Simulation summary

MACE-MPA-0+D3(BJ) (machine-learned potential) gives monoclinic Cu<sub>2</sub>HgIn<sub>2</sub>Se<sub>5</sub> (Cm, no. 8) a formation energy of -0.36 eV per atom.

r2SCAN gives Ca3PbS4 (P4/mmm) a formation energy of -2.02 eV per atom.

In experiments on Cd2ZnSe3 (alloy, P63mc) at ambient pressure, the band gap is 1.99 eV (295 K, photoluminescence). HSE06 gives tetragonal Cd<sub>2</sub>ZnSe<sub>3</sub> (I-4m2, no. 119) (6 GPa) a computed band gap of 1.94 eV.

MACE-MPA-0 (machine-learned potential) predicts that tetragonal SrPb<sub>3</sub>O<sub>4</sub> (I4mm, no. 107) has a lowest optical phonon at the zone centre (negative if imaginary) of 45.95 cm⁻¹.

PBEsol gives TiNb2Pt (Ama2) a lowest optical phonon at the zone centre (negative if imaginary) of 94.78 cm⁻¹, an electron-phonon coupling constant λ of 0.507 and an electrons' mean free path at 300 K of 3.850 nm.

r2SCAN predicts that cubic ErMnIr<sub>4</sub> (F-43m, no. 216) (at the lattice parameters of ErMnCo<sub>4</sub>) has a density of states within about 0.2 eV of the Fermi level of 0.794 states/eV per atom, a spin polarisation near the Fermi level of -10.55 % and a largest spin moment on one atom of 4.045 μB.

SOGGA gives orthorhombic CsScTe<sub>2</sub> (Ama2, no. 40) a hole mass (harmonic mean over directions) of 1.388 m_e.

PBEsol gives Si4C3Ge (P-43m) (at 1.5 GPa) a density of states within about 0.2 eV of the Fermi level of 0.145 states/eV per atom.

r2SCAN gives trigonal Cd<sub>3</sub>Zn<sub>3</sub>SeTe<sub>5</sub> (P3m1, no. 156) (+3% uniaxial deformation along [0001]) a lowest optical phonon at the zone centre (negative if imaginary) of 21.22 cm⁻¹.

r2SCAN gives AgGa3As2Se2 (P-4m2) (+2.4% biaxial strain in the (110) plane, other dimensions held) a computed smallest direct gap of 0.220 eV.

HSE06 gives rhombohedral Nb<sub>3</sub>Mo<sub>3</sub>CuAl (R3, no. 146) a computed band gap of 0.00 eV.

GAM predicts that hexagonal CuAuAl<sub>2</sub>O<sub>4</sub> (P-6m2, no. 187) (m/n superlattice, m = 1, n = 1) has a mean electronic relative permittivity of 5.949 and a long-wavelength refractive index (mean over directions) of 2.439.

HISS predicts that rhombohedral CuNiSn<sub>4</sub> (R-3m, no. 166) has a computed band gap of 0.00 eV.

rVV10 predicts that rhombohedral LiCuHfBr<sub>6</sub> (R3, no. 146) (+1.5% [1-100]/[0001] shear strain) (remark: without LO-TO splitting) has a highest zone-center phonon frequency of 240 cm⁻¹.

rVV10 gives 2H-WTe2 (P63/mmc) a highest zone-centre vibration of the computed cell of 230.7 cm⁻¹.

PBEsol gives YCuGa5 (P4/mmm) (remark: without LO-TO splitting) a highest zone-center phonon frequency of 227 cm⁻¹.